Computed values

Compound; Space group; Functional; Formation energy from the elements [eV atom⁻¹]; experiment
Heusler Rh2ZrSn; -; r²SCAN; -0.8; -
K2CdBr2F2; I4/mmm; rev-vdW-DF2; -2.0; -
MgAs2O6; P-31m; GGA-PBEsol; -1.7; -
bismuth iodide BiI3; Cmcm; optB86b-vdW; -0.4; BiI3 (R-3): formation enthalpy -151 kJ/mol, or -0.391 eV/atom (298 K)
chalcopyrite InGaP2; I-42d; r²SCAN+rVV10; -0.4; -
cesium silver tin sulfide Cs2Ag2SnS4; P2/c; r²SCAN; -0.8; -
tantalum arsenide Ta5As4; I4/m; r²SCAN; -0.6; -
cesium aluminum oxide Cs3AlO3; C2/m; r²SCAN; -2.1; -
potassium silver calcium chloride KAgCa2Cl6; Cmcm; r²SCAN+rVV10; -2.3; -
thallium zirconium selenide TlZrSe2; P-3m1; r²SCAN+rVV10; -1.2; -
BaMg2Sb2; P-3m1; r²SCAN+rVV10; -1.0; -
zirconium technetium phosphide ZrTcP; P-62m; r²SCAN; -1.2; -
Cs-Lu-In compound CsLu4In5; P4/mmm; GGA-PBE; -0.3; -
La-Rh compound La2Rh3; Cmce; r²SCAN+rVV10; -0.7; -
ZnAl2Se4; I-4; r²SCAN; -1.0; -
SmRu2; Fd-3m; r²SCAN; -0.2; -
Heusler Au2ZrIn; -; r²SCAN; -0.5; -
gadolinium iridium phosphide GdIr2P; P6_222; r²SCAN; -1.0; -
cadmium bromide CdBr2; I-42d; r²SCAN+rVV10; -1.0; CdBr2 (R-3m): formation enthalpy -75.8 kcal/mol (298 K)
lithium platinum phosphide LiPt3P; P-62m; r²SCAN; -0.6; -
Tb-Lu-Pt compound Tb2LuPt; Pnma; r²SCAN; -0.8; -
strontium nickel manganese oxide Sr2NiMnO6; Fm-3m; r²SCAN+U; -2.1; -
La-Ni-Cd-Sn compound La4Ni2CdSn; Pmc2_1; r²SCAN; -0.5; -
Ca-Pd-Bi compound CaPd6Bi; P4/mmm; r²SCAN; -0.4; -
NdTmSiO5; C2/c; r²SCAN; -3.6; -
cesium carbide Cs3C8; R-3m; r²SCAN; -0.1; -
GaO(OH); P21/c; r²SCAN; -1.7; GaO(OH) (Pnma): formation enthalpy -705.1 kJ/mol, or -1.827 eV/atom (powder, from solubility measurements and heat-capacity entropy)
indium hafnium nitride In2Hf4N3; R3m; r²SCAN; -1.2; -
neptunium iridium phosphide NpIrP; I4_1md; r²SCAN; -1.2; -
neodymium gold silicide Nd2AuSi3; Imm2; r²SCAN; -0.9; -
Zr2AsS2; R-3m; r²SCAN; -1.6; -
calcium beryllium arsenide Ca2BeAs2; Ibam; r²SCAN+rVV10; -1.1; -